Cr3FeAs4 (P2/m) by PET-OMat-S (machine-learned potential) -> bulk modulus 98 GPa
metallic silver (Ag) by DFT-PBE -> bulk modulus 91 GPa [measured: bulk modulus 103.8 GPa (300 K, adiabatic)]